Calculated properties

[DFT (LDA)] Zr2FeSe2S2 (Cm), -0.5% biaxial strain in the (001) plane: net magnetic moment μ = 0.3 μB/atom
[DFT-PBE] alpha-CoSO4, spins alternating (001) planes: maximum local spin moment = 2.558 μ_B, total energy with respect to the ferromagnetically initialised solution = -22.47 meV per Co atom; vs experiment: CoSO4 (CrVO4 type, Cmcm): ordered moment = 3.3 μB (for Co)
[MACE-MPA-0 (machine-learned potential)] Lu-Ni-Ga compound Lu3NiGa5 (P-62m, No. 189), -0.5% uniaxial strain along [0001]: strain energy Es = 0.159 meV atom⁻¹, uniaxial stress (tension positive) = -0.557 GPa
[DFT-PBEsol] platinum germanide (Pt3Ge) (C2/m, No. 12): a = 7.817 Å, cell parameter along the b axis = 7.810 Å, c lattice constant = 5.470 Å, mass per unit volume = 18.19 g cm⁻³, mean distance to the closest neighbouring atom = 2.492 Å, lattice parameter β (conventional cell) = 134.0 degrees
[hybrid DFT (HSE06)] ZrSnS4, sheet: E_vac − E_VBM = 7.2 eV
[DFT (r2SCAN)] Y3AlP4 (Pm-3m): mass per unit volume = 3.973 g cm⁻³, mean distance to the closest neighbouring atom = 2.794 Å, a = 5.588 Å, average nearest-neighbor distance at the 6-coordinate Al site = 2.794 Å
[WC] vanadium tin sulfide (VSn2S6), sheet (remark: doubtful): electronic density of states near the Fermi level (within about 0.2 eV) = 0.418 states/eV per atom
[DFT (LDA)] In-Cu compound InCu2 (P-3m1, No. 164), on the lattice of AgCu2: electronic density of states near the Fermi level (within about 0.2 eV) = 0.297 states/eV per atom
[DFT (r2SCAN)] chromium silicide (CrSi2) (I4/mmm, No. 139): mean atomic volume = 12 Å3/atom; vs experiment: CrSi2 (P6422): volume = 12.02 Å³/atom (diffraction)
[PET-MAD-S 1.6 (machine-learned potential)] In4B4As3P5 (Pmm2, No. 25): θD from the mean sound velocity = 400.2 K
[hybrid DFT (HSE06)] rutile TiO2 (P42/mnm): theoretical band-gap energy = 3.4 eV; vs experiment: band gap = 3.0 eV (rutile)
[PET-OMat-S (machine-learned potential)] Mn-Ni-Ga-Sn compound MnNiGaSn (F-43m, No. 216): elastic stiffness coefficient c11 = 55.92 GPa, elastic stiffness coefficient c12 = 95.42 GPa, elastic stiffness coefficient c44 = 6.86 GPa
[DFT (r2SCAN)] rhombohedral BiFeO3 (R3c, No. 161), +1.5% biaxial strain in the (0001) plane: strain component in the direction normal to (0001) = -0.927 %
[MS2] SnHgSe2 (P-4m2): mean atomic volume = 33 Å3/atom
[PBE+D3] cadmium mercury bromide (CdHg3Br8) (P-42m, No. 111): theoretical lowest direct bandgap = 1.553 eV
[PBE+U] Li2CoNiO4 (Imma): maximum local spin moment = 1.470 μ_B